DFT results

Within r2SCAN+U, MgNi2O4 [I41/amd] is found to have a bulk elastic modulus of 168 GPa.

Within DFT (r2SCAN), Cs<sub>2</sub>VSe<sub>3</sub> [#12] is found to have a bulk elastic modulus of 15 GPa.

Within DFT (r2SCAN), In<sub>2</sub>S<sub>3</sub> [#160] is found to have a bulk elastic modulus of 29 GPa. Experiment gives In2S3 (I41/amd) a bulk modulus of 57 GPa (powder, 300 K, synchrotron X-ray diffraction in a diamond anvil cell).

Within DFT (r2SCAN), Na3CaAg8 [R3m] is found to have a bulk elastic modulus of 56 GPa.